r2SCAN meta-GGA predicts that alpha-EuB2O4 has a calculated band gap of 0.34 eV.
HSE06 with spin-orbit coupling gives LiBaAs (P-6m2) a calculated band gap of 1.20 eV.
HSE06 hybrid DFT gives Ga2Al4O9 (C2/m) a calculated band gap of 5.53 eV.
r2SCAN meta-GGA gives ilmenite-type AgSbO3 a calculated band gap of 0.67 eV. As measured, AgSbO3 (R-3) has a band gap of 2.5 eV (ilmenite, ceramic, 300 K, spectroscopic ellipsometry).
r2SCAN meta-GGA gives LaIrIn4 (Cmcm) a calculated band gap of 0.00 eV.
HSE06 hybrid DFT predicts that BaTbAgTe3 (Cmcm) (remark: 4f levels left out) has a calculated band gap of 1.37 eV.
G0W0 with spin-orbit coupling predicts that Zn2Sn2SbP3 (C2) has a calculated band gap of 1.02 eV.
r2SCAN+rVV10 gives Ba4TiAs4 (P-43n) a calculated band gap of 1.28 eV.
HSE06 hybrid DFT predicts that Li4Ca3Si2N6 (C2/m) has a calculated band gap of 3.52 eV.
HSE06 hybrid DFT predicts that Ca3In2O6 (Pmc21) has a calculated band gap of 3.84 eV.
r2SCAN meta-GGA predicts that Cu3(PO4)2 (P-1) has a calculated band gap of 1.24 eV.
HSE06 hybrid DFT predicts that PtSi15B8P8 (C2) has a calculated band gap of 0.00 eV.
r2SCANh predicts that Sr7Mg16CdP16 (Cm) (no spin) has a calculated band gap of 1.89 eV.
r2SCAN meta-GGA gives Y3AlO6 (Cmc21) a calculated band gap of 5.11 eV.
r2SCAN+rVV10 gives SrHf(BO3)2 (R-3) a calculated band gap of 5.85 eV.
r2SCAN+U+rVV10 predicts that CaMnCl4 (P2/c) has a calculated band gap of 4.65 eV.
HSE06 hybrid DFT predicts that double perovskite La2MgGeO6 has a calculated band gap of 6.12 eV.
HSE06 hybrid DFT gives Zn2Ge2As3P (C2) a calculated band gap of 1.35 eV.
r2SCAN meta-GGA predicts that MgPd2In3 (Cmcm) has a calculated band gap of 0.00 eV.
HSE06 hybrid DFT predicts that Ba8Sr7WO4(O2)14 (P1) has a calculated band gap of 3.17 eV.
HSE06 hybrid DFT gives Sr2AuP (P21/m) a calculated band gap of 1.24 eV.
r2SCAN+rVV10 predicts that CaRhCu (Imma) has a calculated band gap of 0.00 eV.
HSE06 hybrid DFT gives TlHgAsS3 (Cmce) a calculated band gap of 2.07 eV.
r2SCAN meta-GGA gives HfCu (Cmcm) a calculated band gap of 0.00 eV.
HSE06 hybrid DFT predicts that Bi24CrSb7Te48 (Cm) has a calculated band gap of 0.78 eV.
r2SCAN+rVV10 gives C6H4N2S4 (P21/c) a calculated band gap of 2.20 eV.
GW (G₀W₀@r2SCAN) gives scheelite SrWO4 (I41/a) (start: r²SCAN) a calculated band gap of 7.05 eV.
HSE06 hybrid DFT predicts that MgBeSn2As4 (I-4) has a calculated band gap of 1.23 eV.
HSE06+D3 gives Cd4Te2SeS (I-42m) a calculated band gap of 1.45 eV.
r2SCAN meta-GGA gives RhPd2 (P-3m1) a calculated band gap of 0.00 eV.
r2SCANh gives AgZn2BO4 (I-42m) a calculated band gap of 1.84 eV.
HSE06 hybrid DFT gives perovskite BaZrS3 (Pnma) a calculated band gap of 1.80 eV. Experimentally, it has a band gap of 1.92 eV (single crystal, 295 K, band-to-band photoluminescence).